First-principles data

r2SCAN run on tetragonal LiCu2PS4 in I-42m, no. 121 finished: formation energy = -0.61 eV per atom
r2SCAN run on monoclinic CaBi4O9 in P2/c, no. 13, neutral v(Bi), μ_Bi at the Bi-rich limit finished: formation energy = 5.90 eV
r2SCAN run on orthorhombic DyNiGa2 in Cmcm, no. 63 finished: bulk modulus = 103 GPa
r2SCAN run on (111) Cr2AlB2 MAB phase surface finished: surface energy = 2.40 J/m²
r2SCAN+U run on Li2Ni3Si3O10 in C2/c finished: density = 3.92 g/cm³, energy above competing phases = 32 meV/atom
r2SCAN+U run on monoclinic LaCoB5O10 in P21/c, no. 14 (remark: the magnetic order is undecided) finished: largest atomic moment = 2.63 μB, magnetisation = 0.22 T, lead of parallel spins over the best other order = 0.0 meV per magnetic atom
r2SCAN run on AuSc7Hf16N16 in Fmmm finished: volume = 14.1 Å³ per atom
r2SCAN run on (11-1) monoclinic Y4Ga2O9 surface in P21/c, no. 14 finished: surface energy = 1.24 J/m²
G0W0 with spin-orbit coupling run on orthorhombic InSbSe in Pbam, no. 55 finished: theoretical band gap = 1.16 eV
the study of adsorption in HSE06 (starting from r2SCAN's structures) run on NbTe4 in P4/mcc, (100) surface finished: adsorption energy of H by HSE06 = 0.22 eV, adsorption energy of N by HSE06 = 2.41 eV, adsorption energy of H less that of N by HSE06 = -2.19 eV
r2SCAN run on tetragonal Ba15ZnZr10O35 in I-4, no. 82, nonmagnetic calculation finished: formation energy = -3.35 eV per atom
HSE06 run on kesterite-type copper zinc germanium sulfide finished: theoretical least direct gap = 1.95 eV [expt.: band gap = 2.11 eV (10 K, optical transmission)]
r2SCAN run on orthorhombic LaPd12B6 in Cmc21, no. 36 finished: elongation of the equilibrium shape = 1.02, flatness of the equilibrium shape = 1.028, share of the equilibrium shape on its main form of face = 14 %, mean surface energy of the equilibrium shape = 1.49 J/m², formation energy of a 5 nm particle = -0.180 eV per atom, sphericity of the equilibrium shape = 0.97
r2SCAN run on cubic PaOs in Pm-3m, no. 221 finished: theoretical band gap = 0.00 eV
r2SCAN+U run on (21-31) rhombohedral TiNb3O6 surface in R-3, no. 148 finished: surface energy = 1.16 J/m²
r2SCAN run on TiIrZn in P-3m1, (0001) surface finished: work function = 4.64 eV
r2SCAN run on BaLa2Ru in R-3m (remark: the magnetic order is undecided) finished: largest atomic moment = 0.13 μB, magnetisation = 0.01 T, size of the spin polarisation at Fermi level = 42 %
r2SCAN run on (01-15) rhombohedral TiV2C2 surface in R-3m, no. 166 finished: surface energy = 2.26 J/m²
PBEsol run on anti-CdCl2-type diyttrium carbide, compare: elements finished: volume in PBEsol = 22.30 Å³ per atom, formation energy in PBEsol = -0.331 eV per atom, largest moment on an atom in PBEsol = 0.04 μB [expt.: volume = 22.71 Å³/atom (diffraction)]
r2SCAN+rVV10 run on tetragonal CsTl2NbS4 in I-42m, no. 121 finished: volume = 30.5 Å³ per atom
r2SCAN run on (101) monoclinic CdAu2GeTe2Se2 surface in C2, no. 5 (remark: on (101), next to Au) finished: barrier to splitting adsorbed H2 in r2SCAN = 0.71 eV, barrier to splitting gaseous H2 in r2SCAN = 0.627 eV, energy of H2's fragments side by side in r2SCAN = 0.40 eV, transition-state energy for splitting H2 in r2SCAN = 0.63 eV
r2SCAN+U run on monoclinic KFeTi3O8 in Cm, no. 8 finished: shear modulus = 44 GPa, Young's modulus = 119 GPa
r2SCAN run on SrLaCuS3 in Pnma finished: elongation of the equilibrium shape = 1.08, flatness of the equilibrium shape = 1.02, share of the equilibrium shape on its main form of face = 51 %, mean surface energy of the equilibrium shape = 0.559 J/m², formation energy of a 5 nm particle = -1.858 eV per atom, sphericity of the equilibrium shape = 0.87
HSE06, intrinsic part, bands filled at 300 K run on Y2Sc2Ga2O in I4/mmm finished: spin Hall conductivity in HSE06 = -49 ħ/e S/cm, spin Hall conductivity in HSE06 with the spin along its own flow = 20 ħ/e S/cm